Calculated properties

According to SCAN, tetragonal Ba2ZrTiO6 (barium zirconium titanium oxide) [P4/mmm, tetragonal] (uniaxially strained by +2% along [110]) has a calculated minimum direct band gap of 2.389 eV.

At the DFT-LDA level, monoclinic ordered Hf0.5Zr0.5Cl4 [P2, monoclinic] (+3% (001) biaxial strain) shows a calculated minimum direct band gap of 3.519 eV.

According to PBE+D3, SnGeC14 [P-4m2] has a calculated minimum direct band gap of 1.864 eV.

Measurements on In0.5Al0.5N (alloy, wurtzite, P63mc) find an optical gap of 2.56 eV (film, sputtered on sapphire, degenerate n-type 10^20-10^21 cm-3, Burstein-Moss shifted). According to HSE06@PBE, tetragonal ordered In0.5Al0.5N [I-42d, tetragonal] (+2.4% (001) biaxial strain) has a calculated minimum direct band gap of 2.297 eV.

According to HSE06+D3(BJ), Bi2O2Se [I4/mmm] has a calculated minimum direct band gap of 2.235 eV.

According to LAK, orthorhombic Rb2Pd3Te4 (rubidium palladium telluride) [Fddd, orthorhombic] (constrained to the Rb2Pd3Se4 lattice) has a calculated minimum direct band gap of 0.395 eV.

According to r2SCAN meta-GGA, hexagonal BaSrZr2S6 (barium strontium zirconium sulfide) [P-6m2, hexagonal] (under 2 GPa pressure) (remark: doubtful: the gap is so narrow that the bands may be crossed or inverted) has a calculated minimum direct band gap of 0.029 eV.

At the r2SCAN+D3(BJ) level, GaBNAs [P-6m2] (at 1 GPa) (remark: doubtful: the gap is so narrow that the bands may be crossed or inverted) shows a calculated minimum direct band gap of 0.084 eV.

According to WC, Hf2SnGeO8 [Cmmm] (+0.75% biaxial strain in the (010) plane) has a calculated minimum direct band gap of 1.829 eV.

According to PBE0, hexagonal ordered Si0.5Sn0.5 [P63mc, hexagonal] has a calculated minimum direct band gap of 1.486 eV.

Experiment gives MoO3 (orthorhombic alpha-MoO3, Pnma) a smallest direct gap of 3.2 eV (nanostructure, diffuse reflectance spectroscopy). According to r2SCAN meta-GGA, β′-MoO3 [P21/c, monoclinic] (+0.5% (001) biaxial strain) has a calculated minimum direct band gap of 1.894 eV.

According to HSE06@PBE, orthorhombic Pb2ZrHfO6 (lead zirconium hafnium oxide) [Pmm2, orthorhombic] (-1% (001) biaxial strain) has a calculated minimum direct band gap of 3.813 eV.

In experiments on Ta2O5 (Amm2), the band gap is 4.0 eV (powder, diffuse reflectance). At the GLLB-SC level, orthorhombic Ta2O5 (tantalum oxide) [Cmmm, orthorhombic] shows a calculated minimum direct band gap of 5.004 eV.

At the PBE0 level, trigonal ordered HgS0.5Se0.5 [P3m1, trigonal] (-2.25% (0001) biaxial strain) shows a calculated minimum direct band gap of 0.684 eV.

Experiment gives PbSe0.5Te0.5 (alloy, Fm-3m) a band gap of 0.3 eV (300 K, optical gap). According to PW91, trigonal ordered PbSe0.5Te0.5 [P3m1, trigonal] has a calculated minimum direct band gap of 0.899 eV.

According to GLLB-SC, a 2D sheet of GeSb2SeTe3 (uniaxial strain ε_xx = +0.5%, x ∥ shortest lattice vector) has a calculated minimum direct band gap of 0.728 eV.